Calculated properties

YGa3 (No. 194)
functional: rVV10
computed band gap: 0.00 eV

NbBi2O6 (No. 61), at 20 GPa
functional: CHGNet 0.3.0 (machine-learned potential)
volume: 11.8 Å³ per atom
measured: NbBi2O6 (Pbca) at ambient pressure: volume = 13.63 Å³/atom (295 K, diffraction)

Cd2AsBr, two-dimensional (2D) nanosheet, uniaxial strain ε_yy = +2.4%, y in-plane and ⊥ shortest lattice vector
functional: r2SCAN
remark: doubtful
electron affinity: 4.43 eV

Cu2CdO4 (No. 88)
functional: SevenNet-0 (machine-learned potential)
remark: without LO-TO splitting
highest zone-center phonon: 605 cm⁻¹

BeNd3CrS7 (No. 173)
functional: PBE
volume: 21.4 Å³ per atom

CrFeCl4 (No. 8)
functional: rev-vdW-DF2
shortest distance from Fe to its first shell of neighbours: 2.454 Å
longest distance from Fe to its first shell of neighbours: 2.500 Å

InAg3O2 (No. 64), (100) plane strained biaxially by -0.5%
functional: PBE+D3(BJ)
density of states within about 0.4 eV of the Fermi level: 0.118 states/eV per atom

SiGe5Sb8 (Pm)
functional: HSEsol
computed band gap: 0.00 eV